Calculated properties

Compound, Symmetry, System, measured, Method, Atomic volume [Å³/atom]
ordered W₀.₅Mo₀.₅, R3̄m, -, -, LDA, 15.7
RbKCrF5, C2/m, -, -, PBE+U, 16.7
CdO₃Sn, C2/m, (001) plane strained biaxially by +1%, -, MACE-MPA-0 (machine-learned potential), 14.6
Zr3NbSe8, Pmm2, -, -, PBE+D3(BJ), 24.4
AlO₄Ta, P4̄m2, -, AlO4Ta (C2/m): volume 11.73 Å³/atom (diffraction), SevenNet-0 (machine-learned potential), 10.0
Cu₆FeGeS₈, F4̄3m, external pressure of 5 GPa, -, PBEsol, 16.5
CoGeNiSi, P4mm, (100) plane strained biaxially by -3%, -, PBEsol, 11.8
monoclinic HfO₂, -, (001) plane strained biaxially by +0.75%, unstrained HfO2 (P21/c): volume 11.53 Å³/atom (diffraction), PBEsol, 11.4
layered perovskite MoO₄Sr₂, -, -, -, PBEsol, 13.8
spinel N₄Zr₃, -, -, N4Zr3 (I-43d): volume 10.94 Å³/atom (diffraction), PBEsol, 13.4
CoRh, R3̄m, -, -, MACE-MPA-0 (machine-learned potential), 13.0
Se₅Te₄, P1, ordered P1 structure with 22% unlike-atom pairs, -, PBEsol, 27.6
SnSi4Ge5, Imm2, -, -, GFN1-xTB (tight binding), 24.0
Nb₂O₅, P2/m, -, Nb2O5 (C2/c): volume 11.91 Å³/atom (diffraction), SevenNet-0+D3(BJ) (machine-learned potential), 14.3
Hf4ZrW3C8, Cm, +2.4% biaxial strain in the (001) plane, -, SevenNet-0 (machine-learned potential), 12.0
K2PtC2, P-3m1, +2% uniaxial strain along [11-20], -, PET-OMat-S (machine-learned potential), 24.8
CoSi₂, P3̄m1, external pressure of 4 GPa, CoSi2 (Fm-3m) at ambient pressure: volume 12.87 Å³/atom (diffraction), PBE, 11.9
B2 NiSi, -, -, NiSi (Pnma): volume 12.09 Å³/atom (diffraction), PBEsol, 11.0
AlCrFeSb, P2₁, "ε_[001] = -1%, uniaxial", -, PBE, 15.3
SiGeP2O, P21, +1.5% biaxial strain in the (010) plane, -, r²SCAN, 19.7
GeO₆Si₂, C222, "ε_[100] = -0.5%, uniaxial", -, rigid-ion Morse (force field), 14.9
Ba2ZrSnO6, P4/mmm, -2% uniaxial strain along [001], -, PET-OMat-S (machine-learned potential), 14.8
Ca₃Fe₄Ge₄, I4̄2m, -, -, PBE, 18.4
InGa3Se4, P3m1, -, -, PET-OMAD-S+D3(BJ) (machine-learned potential), 23.9
RbHgBr3, Pm-3m, -, -, PBE, 36.1
GeTiO4, P312, -0.5% biaxial strain in the (0001) plane, -, SevenNet-l3i5 (machine-learned potential), 22.1
MgInCH, P4/mmm, -, -, PBE, 12.9
PtS₂Se₂Sn, P3m1, -, -, PBE+D3(BJ), 21.9
Co₃Ni₂Si₁₀, Immm, -, -, GFN1-xTB (tight binding), 14.0
Al₂BiO₆Sc, R3, (0001) plane strained biaxially by +2%, -, SevenNet-l3i5 (machine-learned potential), 11.0
ordered Cd₀.₅Zn₀.₅Te₀.₅Se₀.₅, I2₁2₁2₁, -, -, PBE, 29.3
Co₂NiP₂Pd, P6̄2m, -, -, SevenNet-l3i5 (machine-learned potential), 11.9